Computed values

Crystal; Symmetry; System; Method; Remark; Result; measured
B20 osmium monosilicide; -; -; B3LYP; -; unit cell dimension a 4.825 Å; a = 4.728 Å (powder)
LaVO4; P21/c; -; DFT-PBEsol; -; "unit cell dimension a 6.661 Å; lattice parameter b 7.245 Å; unit-cell edge length c 8.324 Å; β 125.54 °"; b = 7.283 Å (powder XRD at ambient pressure, on the paper's own axes)
NaO6ScSe2; Pnma, #62; -; DFT-HSE06; -; calculated energy band gap 5.5 eV; optical gap 5.5 eV (298 K, UV-vis diffuse reflectance)
Au3Hf; Pmmn, #59; -; DFT-r2SCAN; -; V/N 18 Å³ per atom; -
hexagonal Mn5Si3; -; -; DFT-HSE06; -; "unit cell dimension a 7.153 Å; unit-cell edge length c 4.954 Å"; a = 6.898, c = 4.802 Å (hexagonal D8_8)
PdSc; Pm-3m, #221; -; DFT (LDA); -; E_f -0.9 eV/atom; formation enthalpy -179 kJ/mol
L12 LaPd3; Pm-3m; -; optB86b-vdW; -; unit cell dimension a 4.188 Å; a = 4.225 Å (diffraction)
Ba3Zr2S7; P42/mnm; on the r2SCAN+rVV10 structure; DD-r2SCANH with spin-orbit coupling; -; calculated energy band gap 1.9 eV; band gap 1.28 eV (single crystal, 295 K, photoluminescence peak)
CsH2PO4 (cesium dihydrogen phosphate); P21/m, #11; -; DFT-PBEsol; -; V/N 14 Å³ per atom; volume 14.67 Å³/atom (diffraction)
Al3H6KO14S2; R-3m, #166; -; r2SCAN+rVV10; -; "elastic modulus C33 79.4 GPa; elastic modulus C44 51.1 GPa; elastic modulus C66 74.4 GPa"; -
perovskite O3TiY; Pnma, #62; -; r2SCAN+U; -; incompressibility 188 GPa; bulk modulus 163 GPa (GdFeO3-type perovskite, isothermal, from high-pressure compression)
UAl3; Pm-3m; -; DFT-r2SCAN; in its own antiferromagnetic order; net magnetic moment μ 0.0 μB/atom; -
BFeO4Pb; Pnma, #62; -; BEEF-vdW, Reuss's bound, as under hydrostatic pressure; -; incompressibility 34 GPa; -
alpha-Cr2Zr; -; -; B3LYP; -; incompressibility 84 GPa; bulk modulus 162 GPa (C15)
BBi3O9Te; P63, #173; -; B3LYP; -; V/N 15 Å³ per atom; volume 13.97 Å³/atom (293 K, diffraction)
chalcopyrite cadmium silicon phosphide; -; -; BLYP; -; "elastic modulus C33 91.2 GPa; elastic modulus C44 51.9 GPa; elastic modulus C66 47.8 GPa"; -